Simulation summary

We ran HSE06@PBE on rhombohedral Pb₂LaTaO₆ (#148) (constrained to the Ba₂LaTaO₆ lattice) and found that its calculated smallest direct gap is 4.186 eV.
When trigonal GeSi₃ (#156) is calculated with HSE06, the calculated smallest direct gap is 1.409 eV.
When a nanosheet of hafnium(IV) sulfide is calculated with PBE, the calculated smallest direct gap is 2.089 eV.
We ran PBEsol on hexagonal tungsten(IV) sulfide (#194) (under biaxial strain of +1.2% in the (0001) plane) and found that its calculated smallest direct gap is 1.717 eV. As measured, unstrained WS2 (P63/mmc) has a smallest direct gap of 1.97 eV (spectroscopic ellipsometry).
When La2GaBO6 (Fm-3m) is calculated with LDA, the calculated smallest direct gap is 3.278 eV.
When monoclinic ScInAlN₃ (#12) is calculated with WC, the calculated smallest direct gap is 2.553 eV.
We ran HSE06 on tetragonal lead(II) titanate (constrained to the BaTiO₃ lattice) and found that its calculated smallest direct gap is 3.575 eV.
We ran HSE06 on tetragonal KTl₂AsO₄ (#121) and found that its calculated smallest direct gap is 1.648 eV.
We ran HSE06 on MgO (Fm-3m) and found that its calculated smallest direct gap is 6.470 eV. Experimentally, MgO (Fm-3m) has a band gap of 7.7 eV (direct, optical).
When rhombohedral BiAsSTe₂ (#160) is calculated with HSE06, the calculated smallest direct gap is 0.286 eV.
When tetragonal InBP₂ (#115) (under biaxial strain of +1% in the (001) plane) is calculated with PBE, the calculated smallest direct gap is 0.493 eV.
We ran PBEsol on tetragonal Fe₂Si₃ (#116) (-0.75% axial strain in the [100] direction) and found that its calculated smallest direct gap is 0.221 eV.
We ran PBE on Na3P (Fm-3m) (on the lattice of Na3As) and found that its calculated smallest direct gap is 0.263 eV.
We ran rSCAN on tetragonal SnGeSi₆ (#111) and found that its calculated smallest direct gap is 0.328 eV.
When tetragonal HfZr₃O₈ (#115) (under biaxial strain of +0.75% in the (001) plane) is calculated with r2SCAN, the calculated smallest direct gap is 4.593 eV.
When BiSbO4 (P21/c) (-3% biaxial strain in the (001) plane) is calculated with PBEsol, the calculated smallest direct gap is 1.490 eV.